Calculated properties

Fe6Co4NiPt (C2/m) by BLYP => magnetization M 2.04 μB per atom
Cu3Au-type TiPt3(111), 9.0 Å slab by optB88-vdW => WF 5.46 eV [observed: work function = 5.02 eV (single crystal, (111) face, ultraviolet photoelectron spectroscopy)]